magnesium tin nitride (space group #160), under 5 GPa by WC → calculated band gap 0.00 eV; vs lab value: MgSnN2 (alloy, Fm-3m) at ambient pressure: band gap = 2.3 eV
HfTiZr2O8 (hafnium titanium zirconium oxide) (space group #2), +3% biaxial strain in (001), no Poisson relaxation by r²SCAN → calculated band gap 2.76 eV